Simulation summary

1. MgIn2 in C2/m, (010) surface, 6.5 Å film: r2SCAN+D3(BJ) (remark: doubtful: it includes the strain energy of another functional's geometry) surface energy per unit area 0.75 J/m2
2. CNbTa (11-20) in P3m1, 6.3 Å thin film: r2SCAN computed E_gap 0.00 eV
3. AsHSr2 in P4/mmm, neutral H-site vacancy, relative to the pure elements, supercell of 32 atoms: PBEsol formation energy 1.34 eV
4. wurtzite indium(III) nitride (11-20), 5.3 Å thin film: PBE mean NN distance 2.110 angstrom, extent of the slab's atomic coordinates along the surface normal 3.663 angstrom, separation of the closest pair of atoms 2.081 angstrom
5. S3Sn2Te in P3m1, neutral S-site vacancy (site 3 of 3), relative to the pure elements, supercell of 24 atoms: PBE+D3(BJ) formation energy 1.81 eV
6. CoPt, thin film exposing the (001) face, roughly 9 Å in thickness, a {311} face of the cubic parent, outermost platinum substituted with iridium: PBEsol E_vac − EF 5.32 eV
7. alpha-germanium monoselenide in Pnma, freestanding sheet, 1-layer: HSE06 computed lowest direct band-gap energy E_dir 1.591 eV; vs experimental value: GeSe (Pnma): smallest direct gap = 1.52 eV (nanostructure, 4 layers, diffuse reflectance)
8. SSeTi, neutral Ti-site vacancy in a sheet, 36-atom supercell: PBEsol (remark: doubtful) E_vac − EF 5.88 eV
9. Hf2SSeTe2 in P3m1, I substituting for S, 1 in 4: PBE+D3(BJ) substitution energy 0.56 eV
10. C14 Cr2Ta (10-10), 12.6 Å thin film: PBE (remark: doubtful: it includes the strain energy of another functional's geometry) surface energy per unit area 3.24 J/m2
11. GaAl2As3, (100) film, about 8 Å thick ({110} on the underlying cubic axes), with Sb for the outermost As: PBEsol ionization energy 4.55 eV
12. chalcopyrite copper indium diselenide in I-42d, Ga dopant on an In site, on 1 of 8 sublattice sites: PBEsol substitution energy -0.13 eV
13. AgAl6Au in P4/mmm: EAM (force field) excess enthalpy over a mechanical mixture of Pm-3m Al3Ag and Pm-3m Al3Au -2.598 meV per atom
14. GeSi in Cm, Pb dopant on a Ge site (site 2 of 7), on 1 of 21 sublattice sites: PBE a 6.904 angstrom, b-axis length 3.986 angstrom, unit-cell edge length c 22.93 angstrom, average of the 4 shortest interatomic distances from the doping site 2.636 angstrom, relative change in volume per atom 1.489 %
15. Mg3Cd in Pm-3m, (111) surface, 10.2 Å film: PBEsol mean NN distance 3.106 angstrom, extent of the slab's atomic coordinates along the surface normal 7.873 angstrom, separation of the closest pair of atoms 3.100 angstrom
16. 2H-tin(IV) sulfide in P-3m1, neutral interstitial Sn, S-rich limit, 27-atom supercell: r2SCAN+D3(BJ) formation energy 3.48 eV
17. SbPO4 in P21/m, (010) surface, 10.9 Å film: PBEsol computed E_gap 3.51 eV
18. lanthanum gallate in Imma, neutral Ga antisite on the La site, 30-atom supercell: r2SCAN computed largest energy gap near the Fermi level 3.143 eV, computed energy gap between occupied and unoccupied states 3.143 eV; vs experimental value: undoped LaGaO3 (orthorhombic perovskite, Pnma): band gap = 4.4 eV
19. CoNiAs2 in Pnnm, (010) surface, 12.5 Å film: LDA (remark: doubtful: it includes the strain energy of another functional's geometry) surface energy per unit area 1.20 J/m2
20. AlGa2InP4 in Pm: PET-OMAD-S (machine-learned potential) highest zone-center phonon frequency of the computed cell 420.5 cm-1, excess enthalpy over a mechanical mixture of Amm2 Ga3AlP4 and Amm2 In3AlP4 15.61 meV per atom
21. Cd4SSe3 in P-43m, Cl dopant on a S site, on 1 of 4 sublattice sites: PBE a 6.180 angstrom, average of the 4 shortest interatomic distances from the doping site 2.878 angstrom, relative change in volume per atom 2.177 %
22. GeSi3 in R3, As substituting for Ge (site 2 of 3), 1 in 6: PBE (remark: doubtful: it includes the strain energy of another functional's geometry) substitution energy 0.49 eV
23. NbCoNiSi2 in I-4m2, (100) surface, 7.1 Å film: PBE electronic DOS in a window of about ±0.2 eV centered on the Fermi energy 0.905 states/eV per atom
24. BiBr3I3Sb, freestanding sheet: PBE (remark: doubtful) electron affinity (EA) 4.19 eV
25. Al2LiPt in Fm-3m, neutral Al-site vacancy, relative to the pure elements, supercell of 32 atoms: r2SCAN (remark: doubtful) formation energy 1.75 eV
26. ramsdellite MnO2 in Pnma: PBEsol (remark: not the ground state) E_f -1.74 eV/atom; vs experimental value: formation enthalpy = -520.1 kJ/mol (orthorhombic, 298 K)
27. Al2GaInO6 in R3: RPBE (remark: doubtful: it includes the strain energy of another functional's geometry) excess enthalpy over a mechanical mixture of R3c GaAlO3 and R3c InAlO3 9.234 meV per atom
28. N2TiZr in R-3m, neutral Ti-site vacancy, 28-atom supercell: TPSS electronic DOS in a window of about ±0.4 eV centered on the Fermi energy 0.295 states/eV per atom
29. HfO8SnTi2 in P3m1: PBEsol E_f -2.61 eV/atom
30. IrRu (11-20) in P-6m2, 8.1 Å thin film: PBE computed E_gap 0.00 eV
31. AlBi2GaO6 in R3: HSE06 computed E_gap 4.21 eV
32. CGeSi2 in R3m: PBEsol electronic DOS in a window of about ±0.4 eV centered on the Fermi energy 0.267 states/eV per atom